Calculated properties

GGA-PBE predicts that WMo [Cmmm] (-2.4% biaxial strain in the (001) plane) has a DOS within ~0.2 eV of E_F of 0.556 states/eV per atom, a strain energy per atom of 29.69 meV per atom and an average in-plane stress (tensile positive) of -12.46 GPa.
LDA predicts that BAs [P63/mmc] (+1.5% uniaxial strain along [11-20]) (remark: without LO-TO splitting) has a top zone-centre optical mode of 831 cm-1. When unstrained BAs (zinc blende, F-43m) is measured, the highest zone-centre phonon is 698 cm⁻¹ (single crystal, 294 K, Raman spectroscopy).
GGA-PBE predicts that zinc metastannate [P2/c, monoclinic] ((001) biaxial strain, ε = -1%) has a distance from Zn to its farthest first-shell neighbor of 2.437 Å and an ε_⊥ (normal to the (001) plane) of 0.815 %.
r²SCAN predicts that PbSi7 (lead silicide) [Pm, monoclinic] has a polycrystalline shear modulus in the Voigt-Reuss-Hill approximation of 52.39 GPa, a VRH Young's modulus of 129.5 GPa, a ν_VRH of 0.235, a polycrystalline longitudinal elastic wave velocity v_l of 6.321 km s⁻¹, a shear sound speed (polycrystalline) of 3.718 km s⁻¹ and a Debye temperature (elastic) of 437.1 K.
SCAN gives SnMoS4 (tin molybdenum sulfide) [P3m1, trigonal] (pressure: 8 GPa) a DOS within ~0.2 eV of E_F of 0.176 states/eV per atom.
GGA-PBE gives Au2CuAl [I-4m2] a calculated electronic band gap of 0.0 eV.
GGA-PBE predicts that a 2D slab of PbFI (+0.75% in-plane biaxial strain) (remark: without LO-TO splitting) has a top zone-centre optical mode of 313 cm-1.
GGA-PBE predicts that Ti2CSi [Pmmn, orthorhombic] has a mean atomic volume of 13 Å³/atom.
SevenNet-0 (machine-learned potential) gives KTiSn2O6 (potassium titanium tin oxide) [Amm2, orthorhombic] a K_0 of 51 GPa.
vdW-DF-cx gives Nb2CoNiSi2 (niobium cobalt nickel silicide) [R-3m, rhombohedral] (remark: doubtful) a DOS within ~0.2 eV of E_F of 0.508 states/eV per atom.
r²SCAN predicts that Ti2MoRu intermetallic [P2/m, monoclinic] (remark: doubtful: it includes the strain energy of another functional's geometry) has a formation energy per atom of -0.3 eV atom⁻¹.
LDA predicts that a 2D slab of zirconium pentatelluride (+1.6% in-plane biaxial strain) has a calculated electronic band gap of 0.0 eV.